DFT results

Pd3As2S8 [P-3m1] / r2SCAN+rVV10 / root-mean-square displacement of Pd along one axis at 298 K 0.113 Å / root-mean-square displacement of As along one axis at 298 K 0.120 Å / root-mean-square displacement of S along one axis at 298 K 0.137 Å
Ba2AgO2F [R-3m] / r²SCAN (remark: without LO-TO splitting) / highest optical phonon frequency at Γ 535 cm-1
ZnHfN2 [I41/amd], p-type conduction / r2SCAN + SOC / thermopower at 600 K for a doping level of 1e+18 cm⁻³ 656 uV/K / thermopower at 600 K for a doping level of 1e+19 cm⁻³ 458 uV/K / thermopower at 600 K for a doping level of 1e+20 cm⁻³ 264 uV/K / thermopower at 600 K for a doping level of 1e+21 cm⁻³ 95 uV/K
LaPtAlO6 [P312] / r²SCAN / root-mean-square displacement of La along one axis at 0 K 0.038 Å / root-mean-square displacement of Pt along one axis at 0 K 0.027 Å / root-mean-square displacement of Al along one axis at 0 K 0.046 Å / root-mean-square displacement of O along one axis at 0 K 0.057 Å
Mg31NiO32 [Pm-3m], at 300 kelvin / r2SCAN+U / median mean free path Λ of thermal energy carriers 220 nm / κ-weighted median phonon speed 6.2 km s⁻¹ / median relaxation time of heat-carrying phonons 37 ps
Ag2CdZn3Ga2S8 [P1], electrons / r2SCAN + SOC / thermopower at 900 K for a doping level of 1e+18 cm⁻³ -428 uV/K / thermopower at 900 K for a doping level of 1e+19 cm⁻³ -236 uV/K / thermopower at 900 K for a doping level of 1e+20 cm⁻³ -87 uV/K
KLaSi(CN2)4 [P21212], free carriers (electrons) / r2SCAN + SOC / thermopower at 900 K for a doping level of 1e+18 cm⁻³ -798 uV/K / thermopower at 900 K for a doping level of 1e+19 cm⁻³ -600 uV/K / thermopower at 900 K for a doping level of 1e+20 cm⁻³ -401 uV/K / thermopower at 900 K for a doping level of 1e+21 cm⁻³ -201 uV/K
trippkeite CuAs2O4 / r²SCAN / average linear thermal expansion coefficient at 300 K 18.6 10⁻⁶/K / mean Gruneisen coefficient γ(300 K) 0.73 / thermal pressure slope αV·KT at 300 K 1.6 MPa/K / relative volume increase due to zero-point motion 0.67 % of volume / equilibrium volume at 300 K 15.22 A^3/atom / theoretical density at a temperature of 300 K 4.32 g/cm^3 [lab value: volume = 14.69 Å³/atom (diffraction), density = 4.49 g/cm³ (trippkeite, single crystal)]
SrB6 [Pm-3m] / HSE06 + SOC / undoped Seebeck coefficient α at 300 K (scattering rate ∝ DOS) -326 uV/K / undoped Seebeck coefficient α at 600 K (scattering rate ∝ DOS) -212 uV/K / undoped Seebeck coefficient α at 900 K (scattering rate ∝ DOS) -177 uV/K
ZnGaAlTeSe3 [P1] / r2SCAN+rVV10 and r2SCAN / dominant Raman mode frequency 134 cm-1 / percent area of the most intense Raman band 47 / scattering efficiency of the strongest Raman line 2700 ×10⁻⁹ per cm per sr / Raman scattering efficiency dS/dΩ summed over all modes 5600 ×10⁻⁹ per cm per sr / mean optical dielectric constant 6.73
Mg15Si [P-6m2] / r²SCAN / Mg c-axis RMS displacement at 298 K 0.121 Å / u_rms of Mg perpendicular to c at 298 K 0.122 Å / Si c-axis RMS displacement at 298 K 0.155 Å / u_rms of Si perpendicular to c at 298 K 0.144 Å
BaZnF4 [Cmc21] / r²SCAN / frequency of the most intense IR-active phonon 169 cm-1 / IIR of the strongest band 251 km/mol / total integrated IR intensity 1337 km/mol / wavenumber of the highest-lying longitudinal polar phonon 499 cm-1
Ba2Bi2O2S3 [C2/m] / r2SCAN+rVV10 / mean phonon frequency ⟨ω⟩ for Ba atoms 100 cm-1 / mean phonon frequency ⟨ω⟩ for Bi atoms 88 cm-1 / mean phonon frequency ⟨ω⟩ for O atoms 369 cm-1 / mean phonon frequency ⟨ω⟩ for S atoms 178 cm-1
Ba3In2O5Cl2 [I4/mmm] / r²SCAN / closest In–O contact distance 2.07 Å / closest Ba–O contact distance 2.72 Å / closest In–Cl contact distance 3.08 Å
Sn3W(PO4)6 [R3] / r²SCAN / average on-site IFC (Sn) 473 N/m / average on-site IFC (W) 790 N/m / average on-site IFC (P) 1019 N/m / average on-site IFC (O) 375 N/m
BeSnAsP [I212121], free carriers (electrons) / HSE06 + SOC / maximum S²σ/τ at 300 K for abs(S) ≥ 100 μV/K 7.7 ×10¹⁰ W/(m K² s) / maximum S²σ/τ at 600 K for abs(S) ≥ 100 μV/K 32 ×10¹⁰ W/(m K² s)
K2LiInAs2 [Cmce], at 300 kelvin / r2SCAN+rVV10 / a-axis phonon thermal conductivity κph 2.4 W/(m·K) / phonon thermal conductivity along b 1.1 W/(m·K) / phonon thermal conductivity parallel to c 2.4 W/(m·K)
MgTi2O5 [Cmcm] / r²SCAN / average on-site IFC (Mg) 151 N/m / average on-site IFC (Ti) 513 N/m / average on-site IFC (O) 242 N/m
TeO3 [Pnna] / r²SCAN / closest Te–O contact distance 1.92 Å
MnCr2Se2S2 [F-43m] / r²SCAN / mean phonon frequency ⟨ω⟩ for Mn atoms 172 cm-1 / mean phonon frequency ⟨ω⟩ for Cr atoms 229 cm-1 / mean phonon frequency ⟨ω⟩ for Se atoms 163 cm-1 / mean phonon frequency ⟨ω⟩ for S atoms 253 cm-1
Hf6O [R-3] / r²SCAN / mean phonon frequency ⟨ω⟩ for Hf atoms 121 cm-1 / mean phonon frequency ⟨ω⟩ for O atoms 403 cm-1
CuAu-type CuInTe2, at 300 kelvin / r2SCAN+rVV10 / median mean free path Λ of thermal energy carriers 92 nm / κ-weighted median phonon speed 1.8 km s⁻¹ / median relaxation time of heat-carrying phonons 53 ps
InS [P63/mmc], at 600 K / r2SCAN+rVV10 / upper cut-off frequency enclosing 50% of the integrated spectral thermal conductivity κ(ω) for 100 nm grains 57 cm-1 / upper cut-off frequency enclosing 90% of the integrated spectral thermal conductivity κ(ω) for 100 nm grains 96 cm-1
Ca3PCl3 [Pm-3m], at 300 kelvin / r2SCAN+rVV10 / wavenumber below which vibrational modes carry 50% of the heat current 85 cm-1 / wavenumber below which vibrational modes carry 90% of the heat current 190 cm-1